DFT results

* As3In4Sb [P-43m], tellurium substituting for antimony, 1-in-4 replacement: PBE cell parameter a 6.323 Å, mean distance between the dopant and its 4 nearest neighbours 2.927 Å, atomic volume change ΔΩ/Ω0 0.815 %
* rocksalt OZn [Fm-3m]: PBEsol cell parameter a 4.265 Å; vs expt.: a = 4.28 Å (rock-salt (NaCl), metastable, retained after pressure release, energy-dispersive X-ray diffraction)
* Al2InN6Sc3 [P3m1], mercury substituting for scandium (site 2 of 3), 1-in-9 replacement: PBE cell parameter a 3.403 Å, unit-cell edge length c 16.36 Å, mean distance between the dopant and its 4 nearest neighbours 2.277 Å, atomic volume change ΔΩ/Ω0 1.430 %
* Cd10SSe9 [P1]: PBEsol cell parameter a 4.283 Å, unit-cell parameter b 7.419 Å, unit-cell edge length c 17.64 Å
* CaCd2As2 [P-3m1]: PBE cell parameter a 4.452 Å, unit-cell edge length c 7.228 Å; vs expt.: a = 4.391, c = 7.184 Å (diffraction)
* MgO6Zn5 [R3]: PBEsol cell parameter a 5.609 Å, unit-cell edge length c 15.61 Å
* GeSi5Sn2 [Cm]: PBE cell parameter a 8.149 Å, unit-cell parameter b 8.214 Å, unit-cell edge length c 5.805 Å
* Al3As4In [P-43m]: PBE cell parameter a 5.839 Å